How well do first-principles methods describe Y4Mo4O11 (Pbam)?

Volume. Calculations give 12.58 Å³/atom with r2SCAN, 13.16 Å³/atom with r2SCAN+U and 12.48 Å³/atom with r2SCAN+rVV10. Experiment gives 12.54 Å³/atom (293 K, diffraction).